Ta<sub>4</sub>Ti<sub>3</sub>C<sub>7</sub> (Cm, No. 8) by GGA-PBE (remark: doubtful: it includes the strain energy of another functional's geometry) → formation energy from the elements -0.84 eV per atom
Rh<sub>2</sub>CoPtAl<sub>4</sub> (P4/mmm, No. 123) by r²SCAN → total magnetic moment per atom 0.11 Bohr magnetons per atom
GaSbAs2 (R3m), on the lattice of GaAlAs2 by GGA-PBE → frequency of the lowest Γ-point optical mode (negative values denote imaginary frequencies) 42.84 cm-1
Cs<sub>2</sub>RbPb<sub>3</sub>I<sub>9</sub> (P-3m1, No. 164) by HSE → theoretical E<sub>g</sub> 1.96 eV
NbWS<sub>4</sub> (Cm, No. 8), +2.4% strain along [001], no Poisson relaxation by GFN1-xTB (tight binding) → near-Fermi-level density of states (DOS, window half-width ≈ 0.2 eV) 0.748 states/eV per atom, E<sub>strain</sub> 4.440 meV atom⁻¹, uniaxial normal stress (compression negative) 3.394 GPa
LaYPt<sub>4</sub>Pb<sub>4</sub> (P4mm, No. 99) by GGA-PBE → formation energy from the elements -0.40 eV per atom
Mg2Ge2N3Cl3 (R3), +1.2% biaxial strain in the (10-10) plane by GGA-PBEsol (remark: doubtful) → reciprocal of the direction-averaged inverse hole effective mass 0.884 m₀
ordered Co<sub>2</sub>Ge<sub>0.5</sub>Si<sub>0.5</sub> (P-6m2, No. 187), at 2.5 GPa by PET-OMAD-S (machine-learned potential) → atomic volume 10.6 Å^3/atom
IrOTe (P3m1, No. 156) by r2SCAN+rVV10 → near-Fermi-level density of states (DOS, window half-width ≈ 0.2 eV) 0.977 states/eV per atom, avg. Fermi velocity v<sub>F</sub> 2.460 10⁵ m/s
Na<sub>2</sub>Sb<sub>2</sub>O<sub>3</sub>S<sub>3</sub> (R3, No. 146) by GGA-PBE → atomic volume 19.3 Å^3/atom
ordered Cd<sub>0.5</sub>Zn<sub>0.5</sub>S (P3m1, No. 156) by PET-OMAD-S (machine-learned potential) → structural energy difference relative to the R3m form 1.19 meV atom⁻¹
Mn<sub>4</sub>FeNiB<sub>4</sub> (C2/m, No. 12) by SevenNet-l3i5 (machine-learned potential) → incompressibility 190 GPa
RbBr (Pm-3m) by LDA → atomic volume 31.2 Å^3/atom; vs expt.: RbBr (Fm-3m): volume = 40.65 Å³/atom (diffraction)
HfMoN<sub>2</sub> (P-6m2, No. 187), [1-100] axis strained uniaxially by -2% by GGA-PBE → length of lattice vector a 2.918 Å, cell parameter along the c axis 5.844 Å, density 11.51 g cm⁻³, mean nearest-neighbour distance 2.192 Å, shortest N–neighbor distance in the first coordination shell 2.156 Å, longest N–X distance (X = first-shell neighbor) 2.318 Å
ordered Cd<sub>0.5</sub>Zn<sub>0.5</sub>Te (P3m1, No. 156) by B3PW91 → theoretical E<sub>g</sub> 1.95 eV
Ba<sub>3</sub>C (P6<sub>3</sub>/mcm, No. 193), lattice parameters set to Ba<sub>3</sub>N values by AM05 → near-Fermi-level density of states (DOS, window half-width ≈ 0.2 eV) 0.730 states/eV per atom